Computed values

Task: estimate the r²SCAN+DMFT at 600 K with a fixed double counting result for orthorhombic Cr3AlB4 (Pmmm, orthorhombic) (remark: with mostly assumed scattering).
Answer: paramagnetic-state electron thermal conductivity at 600 K from dynamical mean-field theory 16.8 W m⁻¹ K⁻¹

Q: What does r²SCAN+rVV10 give for tetragonal Sc3MgIn4 (I4/mmm, tetragonal) (remark: the magnetic order is undecided)?
A: The maximum magnetic moment on an individual atom is 0.37 μB, the saturation magnetization is 0.06 T, the magnitude of the spin polarisation of the Fermi-level density of states is 10 % and the lowest energy among non-FM spin configurations, referenced to FM is 1 meV per magnetic atom.

Task: estimate the Boltzmann equation in PET-OMat, on a structure that the potential relaxed and DFT didn't result for Co2FeO4 (Imma) (temperature: 300, grain: 50) (remark: without scattering by spins).
Answer: lattice thermal conductivity along the b axis at 300 K from the Boltzmann transport equation with a machine-learning potential 26.00 W m⁻¹ K⁻¹, c-axis phonon thermal conductivity κ_ph at T = 300 K (Boltzmann transport equation, MLFF) 26.69 W m⁻¹ K⁻¹ and direction-averaged κ_L for 50 nm grains at 300 K from the phonon BTE with an MLIP 9.49 W m⁻¹ K⁻¹

Task: estimate the DFT-HSE06 result for γ-Ca2SiO4 (Pnma) (temperature: 300).
Answer: lattice thermal conductivity along the most conductive direction at 300 K from the Boltzmann transport equation with HSE06 8.24 W m⁻¹ K⁻¹, orientation-averaged phonon thermal conductivity at 300 K excluding phonon-isotope scattering (BTE with the HSE06 hybrid functional) 7.00 W m⁻¹ K⁻¹, relative weight of the four-phonon channel in the scattering of phonons that carry heat, from HSE06-based Boltzmann transport at 300 K 4.8 %, MFP below which phonons contribute 50% of κ_lat at 300 K (HSE06, BTE) 27.8 nm, κ_ph(300 K) along a from HSE06 Boltzmann transport calculations 4.98 W m⁻¹ K⁻¹ and lattice contribution to the thermal conductivity along b at 300 K (Boltzmann transport, HSE06 hybrid functional) 7.40 W m⁻¹ K⁻¹

Task: estimate the Boltzmann equation in r²SCAN result for chalcopyrite MgSnAs2 (I-42d).
Answer: fractional contribution of intermode tunnelling to κ_ph at T = 300 K from the phonon Boltzmann equation in r2SCAN 1.00 %, highest-to-lowest directional ratio of lattice thermal conductivity κ_l at 300 K obtained by solving the BTE with r2SCAN force constants 1.05, r2SCAN BTE phonon thermal conductivity κ_ph in the direction of poorest heat conduction at 300 K 13.71 W m⁻¹ K⁻¹, ⟨Γ/ω⟩ (phonon BTE, r2SCAN, 300 K) 0.70 % and BTE-calculated mean phonon thermal conductivity κ_ph at 300 K using the r²SCAN functional 13.95 W m⁻¹ K⁻¹

Q: What does DFT-r2SCAN give for monoclinic PbSc2Te4 (P2/m, monoclinic)?
A: The shear modulus G is 24 GPa and the elastic modulus is 61 GPa.

Task: estimate the DFT-r2SCAN result for a (023) slab of orthorhombic Hf3Si (Cmcm, orthorhombic).
Answer: surface energy per unit area 2.15 J/m²

Q: What does DFT-r2SCAN give for Sc3Sb2Se (C2/m)?
A: The bandwidth of hyperbolic dispersion is 0.00 eV, the CIE 1976 a,b chroma is 2, the lightness index L* is 68, the redness (a*) is 1, the CIE b* is -2 and the minimum plasma frequency over polarization directions is 3.67 eV.

Task: estimate the DFT-HSE06 result for tetragonal CaGd4ON4 (I4/m, tetragonal) (temperature: 300) (remark: without scattering by spins).
Answer: lattice thermal conductivity along the most conductive direction at 300 K from the Boltzmann transport equation with HSE06 7.77 W m⁻¹ K⁻¹, orientation-averaged phonon thermal conductivity at 300 K excluding phonon-isotope scattering (BTE with the HSE06 hybrid functional) 7.38 W m⁻¹ K⁻¹, κ_ph(300 K) along a from HSE06 Boltzmann transport calculations 7.10 W m⁻¹ K⁻¹, lattice contribution to the thermal conductivity along b at 300 K (Boltzmann transport, HSE06 hybrid functional) 7.10 W m⁻¹ K⁻¹ and κ_L,c (300 K, BTE, HSE06) 7.77 W m⁻¹ K⁻¹

Task: estimate the PBEsol, with HSE06's band energies result for monoclinic Cu2CdSiSe2S2 (C2, monoclinic).
Answer: relative contribution of acoustic phonons to the resistivity for conduction electrons, to the nearest 5 per cent 0.00 %, electron transport relaxation time τ_e 67 fs, mobility of electrons along the most favourable axis, calculated with full matrix elements 660 cm2/V·s, absolute value of the Seebeck coefficient S at n = 10¹⁸ cm⁻³ (n-type, same model) 250 uV/K, DOS effective mass m*_d of electrons with HSE06 band energies 0.18 m_e and μ(m*_DOS/m_0)^(3/2) for electrons 48 cm2/V·s

Q: What does r²SCAN+rVV10 give for Bi3TaO7 (P-1)?
A: The E_f is -1.90 eV/atom.

Task: estimate the r²SCAN, for the best-conducting or the mean polarisation result for hexagonal KTa3S6 (P-62m, hexagonal).
Answer: photon energy at which the imaginary part of the interband dielectric function reaches 1 (highest-conductivity polarization or polarization average) 2.45 eV and lowest plasmon energy for the most conductive or the average polarisation 1.10 eV

Task: estimate the r²SCAN+U+rVV10 result for triclinic Cu3MgV4O14 (P1, triclinic) (remark: the magnetic order is undecided).
Answer: maximum magnetic moment on an individual atom 0.73 μB, saturation magnetization 0.04 T and lowest energy among non-FM spin configurations, referenced to FM -5 meV per magnetic atom

Task: estimate the r²SCAN+rVV10 result for orthorhombic NaCd4O5 (Immm, orthorhombic).
Answer: bulk modulus B 128 GPa

Q: What does DFT-HSE06 give for orthorhombic InAsSe (Pnma, orthorhombic)?
A: The computed smallest direct gap is 1.44 eV, the bandgap calculated with spin–orbit coupling (SOC) is 1.43 eV, the density ρ is 5.00 g/cm^3 and the energy above the convex hull of competing phases is 49 meV/atom.

Q: What does r²SCAN+rVV10 give for tetragonal ordered ZnTe0.2Se0.8 (I-4m2, tetragonal)?
A: The lattice thermal conductivity κ_a at 300 K from r2SCAN BTE calculations is 12.95 W m⁻¹ K⁻¹, the lattice thermal cond. κ_latt ∥ b (T = 300 K, r2SCAN, Boltzmann eq.) is 12.95 W m⁻¹ K⁻¹, the c-axis phonon thermal conductivity κ_ph at T = 300 K (Boltzmann transport equation, r²SCAN meta-GGA) is 9.00 W m⁻¹ K⁻¹, the cutoff MFP giving half of the total lattice thermal conductivity at 300 K by the BTE with the r2SCAN meta-GGA is 126.1 nm, the Tr(κ_L)/3 of the isotopically pure material at 300 K (BTE, r2SCAN functional) is 12.10 W m⁻¹ K⁻¹ and the 4-phonon to total scattering rate ratio τ_4ph⁻¹/τ_tot⁻¹ for heat-carrying modes at 300 K (r2SCAN with dispersion correction) is 17.2 %.

Q: What does r²SCAN+U give for NiSnO3 (R-3)?
A: The computed Kane energy at the minimum direct band gap is 0.00 eV, the computed optical absorption edge minus bandgap is 0.63 eV, the optical birefringence at 589 nm is 0.019 and the refractive index at 589 nm is 2.17.

Task: estimate the DFT-r2SCAN result for a (20-1) slab of monoclinic La2PtSi2 (C2/m, monoclinic).
Answer: work function 2.17 eV

Task: estimate the DFT-r2SCAN result for cubic As (Im-3m, cubic).
Answer: density ρ 6.62 g/cm^3, energy above the convex hull of competing phases 619 meV/atom, E_coh 2.24 eV/atom and N(E_F) 0.52 per eV per atom
Experiment gives As (R-3m) a cohesive energy of 2.96 eV per atom (experimental). Experiment gives As (gray, rhombohedral, R-3m) a density of 5720 kg/m³ (293 K).

Task: estimate the DFT-r2SCAN result for a (0001) slab of trigonal LaAgZnAs2 (P3m1, trigonal) (remark: may be polar).
Answer: surface energy per unit area 0.60 J/m²

Task: estimate the r²SCAN+rVV10 result for rhombohedral RbK2Ag3P2 (R-3m, rhombohedral).
Answer: lattice thermal conductivity κ_a at 300 K from r2SCAN BTE calculations 1.31 W m⁻¹ K⁻¹, lattice thermal cond. κ_latt ∥ b (T = 300 K, r2SCAN, Boltzmann eq.) 1.31 W m⁻¹ K⁻¹, c-axis phonon thermal conductivity κ_ph at T = 300 K (Boltzmann transport equation, r²SCAN meta-GGA) 1.32 W m⁻¹ K⁻¹, cutoff MFP giving half of the total lattice thermal conductivity at 300 K by the BTE with the r2SCAN meta-GGA 19.2 nm, Tr(κ_L)/3 of the isotopically pure material at 300 K (BTE, r2SCAN functional) 1.32 W m⁻¹ K⁻¹ and four-phonon scattering rate of heat-carrying phonons normalized to their total rate at 300 K (Boltzmann equation, r2SCAN functional) 18.0 %

Q: What does DFT-r2SCAN give for tetragonal ordered Cd0.5Zn0.5Se (P-4m2, tetragonal)?
A: The computed smallest direct gap is 1.30 eV.
Measurements on Cd0.5Zn0.5Se (alloy, F-43m) find a band gap of 2.1 eV (experimental value quoted from Adachi's 2009 compilation).

Task: estimate the r²SCANh result for Ca2Si2As3P (C2).
Answer: E_f -0.73 eV/atom

Task: estimate the G₀W₀@r²SCAN (with r²SCAN's spin-orbit coupling added) result for Pb2HfZrO6 (Cm).
Answer: minimum vertical band gap from one-shot GW with spin-orbit coupling 3.77 eV and computed E_g,dir − E_g (G0W0+SOC) 0.00 eV

Task: estimate the r²SCAN+rVV10 result for monoclinic La2SnTe (C2/c, monoclinic).
Answer: cutoff MFP giving half of the total lattice thermal conductivity at 300 K by the BTE with the r2SCAN meta-GGA 51.7 nm and four-phonon scattering rate of heat-carrying phonons normalized to their total rate at 300 K (Boltzmann equation, r2SCAN functional) 15.4 %

Task: estimate the DFT-r2SCAN result for tetragonal RhPb2 (I4/mcm, tetragonal).
Answer: shear modulus G 34 GPa and elastic modulus 90 GPa

Q: What does DFT-r2SCAN give for tetragonal Na4CrO5 (I4, tetragonal)?
A: The computed smallest direct gap is 1.40 eV.

Task: estimate the DFT-r2SCAN result for a (104) slab of tetragonal ordered ScMg0.75Zn0.25 (P4/mmm, tetragonal).
Answer: work function 3.79 eV

Task: estimate the DFT-r2SCAN result for orthorhombic RaNb8O14 (Pbam, orthorhombic).
Answer: E_f -2.76 eV/atom

Q: What does the Boltzmann equation for a metal (on r²SCAN's electron-phonon coupling, with PBEsol's spin-orbit correction) give for orthorhombic Th5AsS4 (Immm, orthorhombic)?
A: The electron λ_mfp (300 K, r2SCAN, any SOC correction applied) is 7.5 nm, the intrinsic (phonon-limited) resistivity ρ_e-ph at T = 300 K (r²SCAN plus SOC correction, if any) is 18.32 μΩ-cm, the ρ(300 K) for 8 nm × 8 nm wire (r2SCAN, SOC-corrected where applicable) is 29.1 μΩ-cm, the electron Drude lifetime τ_D at T = 300 K from r2SCAN, with spin–orbit correction if any is 10.8 fs, the resistivity anisotropy ρ_max/ρ_min is 1.11 and the phonon-limited electrical resistivity at 300 K in the lowest-resistivity direction is 17.60 μΩ-cm.

Q: What does DFT-r2SCAN give for orthorhombic BaPb (Cmcm, orthorhombic)?
A: The E_f is -0.79 eV/atom.
Experimentally, it has a formation enthalpy of -36 kcal/mol, or -0.781 eV/atom (298 K).

Task: estimate the r²SCAN+rVV10, averaged at 300 K result for double perovskite Cs2AgAsCl6.
Answer: direction-averaged hole mass 0.42 m_e